First-principles data

Compound & Symmetry & Case & Method & Ionization potential [eV] & measured \\
\hline
alpha-GeSe & Pnma & sheet, 2 layers & RPBE & 4.62 & GeSe (orthorhombic layered, Pnma): ionisation energy 5.48 eV (XPS) \\